Computed values

[PBEsol] rhombohedral NiLaO2 in R-3m, in the GdNiO2 lattice: nearest-neighbor distance averaged over all atoms = 1.877 angstrom, avg. NN distance at the La site (6 neighbors) = 2.322 angstrom
[HSE06] tetragonal Ge3SeTe2 in I4/mmm: calculated smallest direct gap = 0.416 eV, median photon energy of the optical transitions = 1.592 eV
[r²SCAN+D3(BJ)] C14H12N2O4 in P-1, +0.8% biaxial strain in the (001) plane: volume = 9 Å³ per atom [experiment: unstrained C14H12N2O4 (P-1): volume = 9.58 Å³/atom (150 K, diffraction)]
[HSE06] tetragonal tungsten bronze Nb5Li2K3O15 in P4/mbm: calculated smallest direct gap = 3.582 eV, hole eff. mass (directional harmonic avg.) = 1.853 m₀ [experiment: Nb5Li2K3O15 (P4bm): band gap = 3.2 eV (298 K)]
[r²SCAN+rVV10] PbHgTe2 in Amm2: formation energy = -0.2 eV per atom
[r²SCAN+D3(BJ)] tetragonal NbVO5 in P4/nmm, -0.75% [100] uniaxial strain: hole eff. mass (directional harmonic avg.) = 2.286 m₀, strain energy Es = 0.330 meV/atom, σ_uniaxial (tensile > 0) = -1.038 GPa
[r2SCAN] hexagonal Zr5BSn3 in P6_3/mcm, +0.5% [1-100] uniaxial strain: electronic density of states near the Fermi level (within about 0.4 eV) = 0.550 states/eV per atom, strain energy Es = 0.321 meV/atom, σ_uniaxial (tensile > 0) = 1.014 GPa
[r2SCAN] orthorhombic Ba4TeSI2 in Cmmm: volume = 40 Å³ per atom
[HSEsol] tetragonal PtRbCsCl4Br2 in I-4m2: calculated band gap = 2.8 eV
[SOGGA11] monoclinic HgCd4STe4 in Cm (remark: doubtful: it includes the strain energy of another functional's geometry): formation energy = -0.4 eV per atom
[HSE06] YInN2 in C2/m: calculated smallest direct gap = 2.438 eV
[PBEsol] monoclinic BiSrO3 in C2/m: volume = 16 Å³ per atom [experiment: BiSrO3 (P21/c): volume = 15.38 Å³/atom (diffraction)]
[r²SCAN+D3(BJ)] L12 Ir3Ta: formation energy = -0.7 eV per atom
[r²SCAN+rVV10] monoclinic Bi4PbS7 in Cm: calculated density = 6.733 g/cm3, nearest-neighbor distance averaged over all atoms = 2.759 angstrom, unit-cell parameter a = 13.80 angstrom, length of lattice vector b = 4.008 angstrom, lattice constant c = 11.63 angstrom, ∠(a, c) of the conventional cell = 103.5 ° [experiment: Bi4PbS7 (monoclinic): density = 6.74 g/cm³ (single crystal, calculated from lattice parameters, composition approximate)]
[PBEsol] rhombohedral Co17La2 in R-3m: elastic stiffness c13 = 111.0 GPa, elastic stiffness c33 = 273.0 GPa, elastic stiffness c44 = 70.52 GPa, largest local spin magnetic moment μ_spin = 1.683 Bohr magnetons, Poisson's ratio from the Hill-averaged bulk and shear moduli = 0.309, polycrystalline longitudinal sound velocity = 5.447 km/s
[r2SCAN] monoclinic Fe5InS8 in C2/m (remark: doubtful: it includes the strain energy of another functional's geometry): formation energy = -0.3 eV per atom